compound & symmetry & system & functional & remark & average volume per atom [Å3/atom] & experiment \\
\hline
Si5GeP8 & R-3m & - & MACE-MPA-0 (machine-learned potential) & - & 17.6 & - \\
BaMg₂Au₂ & I4/mmm & - & DFT (PBEsol) & - & 24.5 & - \\
magnesium telluride (MgTe) & F4̄3m & +1.6% (001) biaxial strain & DFT (r2SCAN) & - & 34.0 & unstrained MgTe (P63mc): volume 33.00 Å³/atom (diffraction) \\
HfSnO₄ & P2₁/m & - & DFT (PBEsol) & - & 11.4 & - \\
Ga₆AsSb₅ & P3m1 & - & PET-OMAD-S (machine-learned potential) & - & 27.5 & - \\
V3W2 & Fmmm & - & PET-OMAD-S (machine-learned potential) & - & 14.0 & - \\
Ba₂CuZn & R3m & under an applied pressure of 3 GPa & MS-PBEl & - & 32.5 & - \\
ordered Mg₀.₇₅Cd₀.₂₅O & Pmmm & +1.5% [100] uniaxial strain & hybrid DFT (HSE06) & - & 10.5 & - \\
Co₄PdPt₃ & I4/mmm & - & hybrid DFT (HSE06) & doubtful: it relaxed to a cell whose proportions differ from the given one's by over 8% & 14.2 & - \\
WRu₂In & P4/mmm & - & optB86b-vdW & - & 15.7 & - \\
AlSe₂ & P1̄ & - & rVV10 & - & 26.5 & - \\
cubic perovskite strontium hafnium oxide & - & under an applied pressure of 10 GPa & DFT (PBEsol) & - & 13.1 & - \\
La2PtCu & Amm2 & -3.6% biaxial strain in the (100) plane & MACE-MPA-0 (machine-learned potential) & - & 24.7 & - \\
ZrNiCuSi₂ & I4̄m2 & -1.2% [100] uniaxial strain & SevenNet-l3i5 (machine-learned potential) & - & 14.1 & - \\
Ba₂AuTlO₄ & P4/mmm & - & DFT (r2SCAN) & - & 19.7 & - \\
silicon(IV) fluoride (SiF₄) & I4̄3m & under an applied pressure of 2 GPa & r2SCAN+D3(BJ) & doubtful & 13.1 & SiF4 (I-43m) at ambient pressure: volume 15.83 Å³/atom (diffraction) \\